Comparing methods with experiment: lattice constant c

hexagonal Ni2In (P63/mmc)
- calculated, PBEsol: 5.159 Å
- calculated, PBE: 5.257 Å
- calculated, r2SCAN: 5.19 Å
- expt.: 5.16 Å (B8_2)
- expt.: 5.13 Å (B82)
- expt.: 5.123 Å (diffraction)

Ti3O (P312)
- calculated, PBEsol: 14.09 Å
- expt.: 14.308 Å (cell quoted from ICSD entry 36055)

MgCo6Ge6 (P6/mmm)
- calculated, PBE: 7.714 Å
- calculated, r2SCAN: 7.608 Å
- calculated, PBEsol: 7.626 Å
- expt.: 7.745 Å (diffraction)

LuNi4B (P6/mmm)
- calculated, PBE: 6.924 Å
- expt.: 6.918 Å (298 K)